| Compound | Space group | System | Method | Remark | Result | experiment |
|---|---|---|---|---|---|---|
| Sn2Ni3Cu2 | C2/m | at 3 GPa | r2SCAN | - | near-Fermi-level density of states (DOS, window half-width ≈ 0.2 eV) 0.537 states/eV per atom | - |
| PbFCl-type BiOBr | - | -4.5% biaxial strain in the (001) plane, other dimensions held | evGW0@r2SCAN | - | theoretical bandgap energy 3.79 eV | unstrained BiOBr (P4/nmm): band gap 2.87 eV |
| PtHf3S4Te4 | R3m | - | BEEF-vdW | - | near-Fermi-level density of states (DOS, window half-width ≈ 0.4 eV) 0.183 states/eV per atom | - |
| C4H12Br2CuN20 | P4nc | - | PBEsol+D3(BJ) | - | maximum spin magnetic moment on a single atom 0.594 Bohr magnetons | - |
| Sn3SSeTe | Imm2 | - | BLYP | - | volume per atom 32.5 Å^3/atom | - |
| C14H24N2NiO15P4 | C2/c | at 2 GPa | rVV10 | - | unit cell dimension a 18.66 Å; length of lattice vector b 17.38 Å; cell parameter along the c axis 6.964 Å; ρ_calc 2.037 g/cm3; mean distance to the closest neighbouring atom 1.181 Å; smallest first-neighbour distance of oxygen 0.999 Å | - |
| PtCoMnMg | P-42m | +2% biaxial strain in the (100) plane, other dimensions held | r2SCAN+rVV10 | - | total magnetic moment per atom 1.33 Bohr magnetons per atom | - |
| Pb2Hg2ZnTe5 | I-4m2 | - | MACE-MPA-0 (machine-learned potential) | - | E_f -0.23 eV atom⁻¹ | - |
| NbScO4 | Cmmm | - | PBEsol | without LO-TO splitting | highest optical phonon frequency at Γ 795 1/cm | - |
| WPt7 | I4/mmm | - | EAM (force field) | - | elastic stiffness coefficient c44 65.24 GPa; Poisson's ratio (Hill) 0.408; polycrystalline P-wave velocity 3.822 km s⁻¹; polycrystalline transverse sound velocity 1.505 km s⁻¹; Θ_D (elastic) 204.1 K | - |
| Ni3Mg2As | R-3m | - | HSE06 | - | theoretical bandgap energy 0.00 eV | - |
| ZrCu2Se2Te | Imm2 | - | PET-MAD-S 1.6 (machine-learned potential) | without LO-TO splitting | highest optical phonon frequency at Γ 271 1/cm | - |
| SnTi3 | Pm-3m | +3.38% shear strain between [110] and [001] | OFR2 | - | near-Fermi-level density of states (DOS, window half-width ≈ 0.2 eV) 1.335 states/eV per atom; total energy per atom referenced to zero strain 6.101 meV per atom; shear stress 3.253 GPa | - |
| FeCs2Se2 | Ibam | - | HSE06 | doubtful: the run may have ended in a false, metastable or unconverged electronic or spin state | theoretical bandgap energy 0.41 eV | - |
| beta-InSe | P63/mmc | +1.2% shear strain between [1-100] and [11-20] | evGW@r2SCAN | - | theoretical bandgap energy 1.55 eV | InSe (P63/mmc): band gap 1.34 eV (as the energy of the lowest free exciton, at 17 K, by optical absorption, on a single crystal) |
| ZrHf2S4Te2 | P-3m1 | - | rev-vdW-DF2 | - | volume per atom 24.6 Å^3/atom | - |